Computed values

CrTiHfN3 (space group P3m1), neutral Cr vacancy, 24-atom cell / MN15-L (remark: not the ground state; doubtful) / average DOS within approximately ±0.4 eV of the Fermi level 0.304 states/eV per atom / near-E_F spin polarization 2.53 % / total spin magnetic moment of the cell 5.693 Bohr magnetons / maximum local spin moment 2.858 Bohr magnetons
yttrium tantalum nitride YTa₂N₄ (space group #63), neutral missing yttrium atom, 42 atoms/cell / BLYP / average DOS within approximately ±0.4 eV of the Fermi level 0.087 states/eV per atom
scandium indium nitride Sc₅In₂N₇ (space group #12), substitutional magnesium impurity at the scandium site (site 1 of 3), on 1 of 10 sublattice sites / GGA-PBEsol (remark: doubtful: it relaxed to a cell whose proportions differ from the given one's by over 8%) / substitution energy 3.26 eV
Ti₂NbCo₃ intermetallic (space group #74), (001) surface, 11.7 Å thick film / r²SCAN / mean NN distance 2.482 Å / slab thickness between the outermost nuclei 10.29 Å / minimum nearest-neighbour distance 2.376 Å
barium magnesium hydride BaMgH₄ (space group #63), (110) surface, 7.9 Å thick film / MS-B86bl (remark: doubtful: it includes the strain energy of another functional's geometry) / surface energy σ 0.46 J/m^2
Ti3TaCoAl5 (space group P4mm), (110) surface, 7.9 Å film / GGA-PBEsol / work function 4.22 eV
C54 RuAl₂ / HSE / calculated width of the largest electronic gap close to E_F 0.628 eV / calculated HOMO-LUMO energy gap ΔE_HL 0.628 eV; vs lab value: band gap = 0.3 eV (polycrystal, 95% dense, Arrhenius fit of resistivity above 500 K)
Ca₅Mg intermetallic (space group #123), neutral missing magnesium atom, 24-site supercell, μ_Ca at the Ca-rich limit / GGA-PBEsol / E_form 0.65 eV
AgSn₂TeSe₃ (space group #166), neutral tellurium on the tin site (next to 6 Se), 28 atoms per supercell, pure elements as reference / GGA-PBEsol / E_form 1.23 eV
hafnium iron silicide Hf₄FeSi (space group #124), (101) surface, 8.2 Å thick film / HSE12s (remark: doubtful: it includes the strain energy of another functional's geometry) / surface energy σ 2.01 J/m^2
V₃Mo₂Pd intermetallic (space group #123), (110) surface, 8.7 Å thick film / r²SCAN / calculated bandgap energy 0.00 eV
TiTaNb intermetallic (space group #107), (100) surface, 8.2 Å thick film / MGGAC / average DOS within approximately ±0.2 eV of the Fermi level 1.069 states/eV per atom
CuBO2 (space group I-42d), (110) surface, 6.1 Å film / GGA-PBEsol / calculated bandgap energy 1.72 eV
MgTaRuIr (space group F-43m), neutral Ir-on-Ru antisite, 32-atom cell, from the pure elements / r2SCAN+D3(BJ) (remark: doubtful) / E_form -0.03 eV
HfZrTiS₃Se₃ (space group #146) / HSE06+D3 / absorption edge at α = 10 μm⁻¹ 1.634 eV / reflectance at 589 nm 38.57 % / refractive index at a wavelength of 589 nm 4.116 / extinction coefficient at 589 nm 0.793 / refractive index at a wavelength of 193 nm 2.119 / extinction coefficient at 193 nm 1.514
hafnium titanium sulfide Hf₃Ti₂S₁₀, substitutional chlorine impurity at the sulfur site (site 3 of 5) in a sheet, on 1 of 20 sublattice sites / vdW-DF (remark: doubtful) / total spin magnetic moment of the cell 0.327 Bohr magnetons / maximum local spin moment 0.204 Bohr magnetons